{"formula": "Mo₂Se₃Te", "sg": "P3m1, no. 156", "xc": "DFT-r2SCAN", "theoretical band gap [eV]": 0.69, "observed": "Mo2Se3Te (alloy, P63/mmc): optical gap 1.42 eV (1 layer, photoluminescence peak)"}
{"formula": "Pb₃Tl₂O₅F₂", "sg": "I4/mmm, no. 139", "xc": "DFT-PBEsol", "theoretical band gap [eV]": 0.19}